When ZnCa<sub>3</sub>O [Pm-3m, cubic] (under biaxial strain of +2% in the (110) plane, other dimensions fixed) is calculated with DFT (LDA), the calculated band gap is 0.0 eV. When Pd<sub>5</sub>VAs [P4/mmm, tetragonal] is calculated with DFT (PBEsol), the shear modulus (Hill average) is 65.15 GPa, the Young's modulus (Hill average) is 174.9 GPa, the elastic constant C11 is 249.3 GPa, the elastic constant C12 is 155.0 GPa, the elastic constant C13 is 153.1 GPa and the elastic constant C33 is 244.0 GPa. When NbCrF<sub>6</sub> [P4/mmm, tetragonal] (moments aligned ferromagnetically) is calculated with LAK, the density of states within about 0.2 eV of the Fermi level is 0.330 states/eV per atom, the spin polarisation near the Fermi level is -36.55 % and the largest spin moment on one atom is 3.081 μB. We ran DFT (PBEsol) on Y4Ir3Au [P4/mmm] (+1% uniaxial strain along [100]) and found that its volume is 20 Å³ per atom. We ran DFT (PBEsol) on InLuO<sub>3</sub> [R3c, rhombohedral] and found that its mean electron mass is 0.31 electron masses. When Ca<sub>6</sub>SO<sub>2</sub>Cl<sub>6</sub> [P-31m, trigonal] is calculated with rVV10, the hole mass (harmonic mean over directions) is 1.200 m_e, the shear modulus (Hill average) is 14.56 GPa, the Young's modulus (Hill average) is 37.72 GPa, the elastic constant C11 is 73.30 GPa and the elastic constant C12 is 29.27 GPa. When CdPb<sub>5</sub>SeTe<sub>5</sub> [P3m1, trigonal] (-0.8% (0001) biaxial strain) is calculated with PET-OMAD-S (machine-learned potential), the volume is 31 Å³ per atom. When Y<sub>2</sub>GeC [P6<sub>3</sub>/mmc, hexagonal] is calculated with SevenNet-l3i5 (machine-learned potential) (remark: without LO-TO splitting), the top optical phonon is 377 cm⁻¹. We ran r2SCAN+D3(BJ) on ZrHfSeS<sub>5</sub> [Pm, monoclinic] and found that its energy of formation is -1.5 eV per atom. We ran DFT (r2SCAN) on Cs<sub>3</sub>ClBr<sub>2</sub> [P-3m1, trigonal] and found that its shear modulus (Hill average) is 5.61 GPa, its Young's modulus (Hill average) is 14.67 GPa, its elastic constant C11 is 20.06 GPa, its elastic constant C12 is 7.38 GPa and its elastic constant C13 is 10.85 GPa. We ran AM05 on Ti<sub>2</sub>MnSe<sub>4</sub> [C2/m, monoclinic] (magnetic ordering: UUD) and found that its net moment is 0.2 μB per atom. We ran r2SCAN+D4 on C5H5FAtN [P21/m] (remark: without LO-TO splitting) and found that its top optical phonon is 3242 cm⁻¹. We ran CAM-B3LYP on PbHfSr<sub>2</sub>O<sub>6</sub> [R3, rhombohedral] and found that its calculated smallest direct gap is 7.239 eV. When C<sub>10</sub>H<sub>24</sub>Cu<sub>2</sub>N<sub>4</sub>O<sub>8</sub> [P-1, triclinic] (at p = 8 GPa) is calculated with LDA+U (remark: not the ground state), the largest spin moment on one atom is 0.610 μB. When Ni<sub>2</sub>CoW<sub>2</sub>Si<sub>4</sub> [P3m1, trigonal] is calculated with DFT (r2SCAN), the volume is 14 Å³ per atom. Experiment gives AlFe2B2 (Cmmm) a saturation moment per atom of 0.48 μB (2 K, saturation magnetisation). When AlFe<sub>2</sub>B<sub>2</sub> [Cmmm, orthorhombic] is calculated with DFT (LDA), the net moment is 0.4 μB per atom.